HSE06 hybrid DFT gives tetragonal Sn₄AuPd in #123 a B0 of 78 GPa. GGA-PBEsol predicts that rhombohedral Ge₃Sn₅ in #160 (remark: without LO-TO splitting) has a highest Γ-point phonon frequency of 222 cm⁻¹. r2SCAN meta-GGA predicts that Cs2Rb2BeAsP in R3m (+1.5% biaxial strain in the (0001) plane) has a strain energy per atom of 1.775 meV per atom and an avg. in-plane stress (+ = tension) of 0.463 GPa. PBE0 predicts that Sn3Ge3SeSTe4 in Cm (remark: doubtful: the cells may differ in a second way, such as a distortion that only some of them made, so their differences needn't come from the stated change) has a calculated bandgap energy of 1.0 eV. r2SCAN meta-GGA predicts that rhombohedral Al₂In₃As₅ in #160 (at 2 GPa) (remark: without LO-TO splitting) has a highest Γ-point phonon frequency of 379 cm⁻¹. DFT-LDA gives Cd7Se4Te3 in R3m (remark: doubtful: it includes the strain energy of another functional's geometry) an E_f of -0.3 eV atom⁻¹. GGA-PBEsol predicts that orthorhombic AlCu₂Sr₂ in #71 has an average volume per atom of 24 Å³/atom. HISS gives tetragonal ZnMgSr in #129 a calculated bandgap energy of 0.0 eV. LDA+SOC predicts that orthorhombic Mg₃HgTe₄ in #38 (remark: without LO-TO splitting) has a highest Γ-point phonon frequency of 283 cm⁻¹. EAM (force field) gives tetragonal Pd₃Pt₂ in #139 (biaxial ε∥ = +0.5%, (110) plane) a lowest optical phonon frequency at Γ (imaginary shown as negative) of 62.84 cm⁻¹. HSE06 hybrid DFT predicts that iridarsenite (IrAs₂) in #14 has a calculated bandgap energy of 1.3 eV. In the lab, it shows an optical gap of 1.0 eV (300 K, direct, approximate). r2SCAN meta-GGA gives monoclinic Bi₂Ag₂Ba₂SeS₅ in #6 an E_f of -1.1 eV atom⁻¹. GGA-PBEsol predicts that CsRbScInO4 in P2/m (remark: without LO-TO splitting) has a highest Γ-point phonon frequency of 486 cm⁻¹. GGA-PBEsol gives YInTe2 in Amm2 an average volume per atom of 28 Å³/atom. optB88-vdW predicts that beta-WB in #63 (+2.4% uniaxial deformation along [010]) has an electronic density of states near the Fermi level (within about 0.2 eV) of 0.418 states/eV per atom, an average vF of 6.579 10⁵ m/s, a strain energy per atom of 5.283 meV per atom and a stress along the uniaxial loading direction (positive for tension) of 6.478 GPa. r2SCAN+D3(BJ)-ATM+SOC predicts that tetragonal CdPt₂Sc in #119 has an average volume per atom of 17 Å³/atom. rev-vdW-DF2 gives hexagonal TiZr in #187 (SL with (m, n) = (3, 3)) an electronic density of states near the Fermi level (within about 0.4 eV) of 1.309 states/eV per atom. OFR2 predicts that tetragonal AlW in #129 has an average volume per atom of 15 Å³/atom. GGA-PBEsol gives tetragonal GaAgGeSe₄ in #82 (+2.4% uniaxial deformation along [100]) (remark: doubtful) a static k value of 12. PET-MAD-S 1.6 (machine-learned potential) gives tetragonal Ta₃Ti in #129 an E_f of 0.0 eV atom⁻¹. HSE06 hybrid DFT predicts that tetragonal Ag₄Si in #121 has a B0 of 81 GPa. GFN1-xTB (tight binding) gives tetradymite-type Bi₂Te₂Se in #166 (uniaxial strain ∥ [11̄00]: +3%, transverse dimensions constant) (remark: without LO-TO splitting) a highest Γ-point phonon frequency of 179 cm⁻¹. Measurements on unstrained Bi2Te2Se (R-3m) find a highest zone-centre phonon of 157.7 cm⁻¹ (8 K, Raman scattering). B3LYP gives tetragonal SiGeC₂ in #115 a calculated bandgap energy of 3.0 eV. BEEF-vdW gives Y2PtAu in Amm2 an E_f of -1.0 eV atom⁻¹. GGA-PBEsol predicts that tetragonal AlRhPt₂ in #123 has a Debye characteristic temperature from elastic data of 378.2 K. PET-OMAD-S (machine-learned potential) gives monoclinic BiSbS₃ in #11 a lowest optical phonon frequency at Γ (imaginary shown as negative) of 20.51 cm⁻¹. GGA-PBEsol gives ZnHfO3 in R-3 (remark: doubtful) a directional harmonic mean hole mass ⟨1/mh*⟩⁻¹ of 1.564 mₑ. HSE06 hybrid DFT gives monoclinic Ta₂AlLuO₈ in #10 (lattice parameters set to ScAlTa₂O₈ values) a calculated bandgap energy of 3.9 eV. SCAN gives orthorhombic BiLiRb₂ in #63 an average volume per atom of 41 Å³/atom. GGA-PBEsol gives rhombohedral Ga₄CdSb₄Se in #160 a lowest optical phonon frequency at Γ (imaginary shown as negative) of 28.81 cm⁻¹. r2SCAN meta-GGA predicts that rhombohedral GaIn₄P₂As₃ in #160 has an E_f of -0.4 eV atom⁻¹. GGA-PBEsol predicts that rhombohedral Ca₂PCl in #166 (remark: without LO-TO splitting) has a highest Γ-point phonon frequency of 276 cm⁻¹.